First-principles data

HSE gives Au2Ti [P6/mmm, no. 191] a density of states within about 0.4 eV of the Fermi level of 0.526 states/eV per atom.

r²SCAN+D3(BJ) predicts that Re2S2SeTe [P3m1] has a density of states within about 0.4 eV of the Fermi level of 0.781 states/eV per atom.

GGA-PBEsol gives Al4CoNiPt2 [Pmmm, no. 47] a density of states within about 0.4 eV of the Fermi level of 0.458 states/eV per atom, a spin polarisation near the Fermi level of -8.44 %, a largest spin moment on one atom of 0.647 μB, a shear modulus (Hill average) of 47.79 GPa, a Young's modulus (Hill average) of 132.2 GPa and a Poisson's ratio (Hill average) of 0.383.

LAK predicts that Ni2Si2Zr [I4/mmm, no. 139] has a density of states within about 0.4 eV of the Fermi level of 0.578 states/eV per atom.

r²SCAN gives VWC2 [Imm2] a density of states within about 0.4 eV of the Fermi level of 0.643 states/eV per atom.

DFT-LDA predicts that B19 IrW [Pmma, no. 51] has a density of states within about 0.4 eV of the Fermi level of 0.640 states/eV per atom.

GGA-PBEsol predicts that AlInZr2 [Cmmm, no. 65] has a density of states within about 0.4 eV of the Fermi level of 0.714 states/eV per atom.

BEEF-vdW gives Ir5Mn2Rh5 [Pmmm, no. 47] (1 + 1 superlattice) a density of states within about 0.4 eV of the Fermi level of 1.052 states/eV per atom, a spin polarisation near the Fermi level of 24.16 % and a largest spin moment on one atom of 2.818 μB.

vdW-DF-cx predicts that OY4 [C2/c, no. 15] has a density of states within about 0.4 eV of the Fermi level of 1.261 states/eV per atom.

DFT-LDA predicts that C3Hf4S [Cmmm, no. 65] has a density of states within about 0.4 eV of the Fermi level of 0.256 states/eV per atom.

HSE06+D3(BJ) gives WHfS4 [Cmm2] a density of states within about 0.4 eV of the Fermi level of 0.344 states/eV per atom.

DFT-LDA gives BaCo2Fe2P4Sr [C222, no. 21] (2 + 2 superlattice) a density of states within about 0.4 eV of the Fermi level of 0.560 states/eV per atom.

HSE03 gives CoFeP2Sr [I-4m2, no. 119] a density of states within about 0.4 eV of the Fermi level of 0.289 states/eV per atom.

r²SCAN gives AgAuBaCuPt2 [Cccm, no. 66] (1 + 1 superlattice) a density of states within about 0.4 eV of the Fermi level of 0.355 states/eV per atom.

GGA-PBEsol gives BFe2 [I4/mcm, no. 140] a density of states within about 0.4 eV of the Fermi level of 0.880 states/eV per atom, a spin polarisation near the Fermi level of -5.66 % and a largest spin moment on one atom of 1.675 μB. Measurements on BFe2 (I4/mcm) find an ordered moment of 1.9 μB (tetragonal CuAl2-type, for Fe).

HISS predicts that Pd6SeS [Amm2] (1 + 1 superlattice) has a density of states within about 0.4 eV of the Fermi level of 0.250 states/eV per atom.

GGA-PBEsol predicts that AlGaIn2Ta2Zr2 [P4mm, no. 99] (1 + 1 superlattice) has a density of states within about 0.4 eV of the Fermi level of 0.509 states/eV per atom, a shear modulus (Hill average) of 58.84 GPa, a Young's modulus (Hill average) of 153.4 GPa, an elastic constant C11 of 234.3 GPa, an elastic constant C12 of 68.37 GPa and an elastic constant C13 of 90.97 GPa.

HISS gives LaN2W [P4/mmm, no. 123] a density of states within about 0.4 eV of the Fermi level of 0.252 states/eV per atom.

GGA-PBEsol predicts that NbPt2Si2Ti [P21/c, no. 14] (2 + 2 superlattice) (remark: doubtful: the average over energy may be far from the value at the Fermi level itself, and can even change the other way) has a density of states within about 0.4 eV of the Fermi level of 0.545 states/eV per atom.

HISS predicts that Cu4LaMg2Sm [P-3m1, no. 164] (2 + 2 superlattice) has a density of states within about 0.4 eV of the Fermi level of 0.500 states/eV per atom, a spin polarisation near the Fermi level of 11.38 % and a largest spin moment on one atom of 5.788 μB.

SCAN+rVV10 gives AgAuPdSe [Amm2, no. 38] (1 + 1 superlattice) a density of states within about 0.4 eV of the Fermi level of 0.286 states/eV per atom.

DFT-LDA predicts that Fe3Co3Ni2 [P2/m] (1 + 1 superlattice) has a density of states within about 0.4 eV of the Fermi level of 1.425 states/eV per atom, a spin polarisation near the Fermi level of -12.47 % and a largest spin moment on one atom of 2.262 μB.

r²SCAN gives MoPd4Pt4W [P2/m, no. 10] (1 + 1 superlattice) a density of states within about 0.4 eV of the Fermi level of 0.732 states/eV per atom.

OFR2 gives rock-salt InSb [Fm-3m] a density of states within about 0.4 eV of the Fermi level of 0.584 states/eV per atom.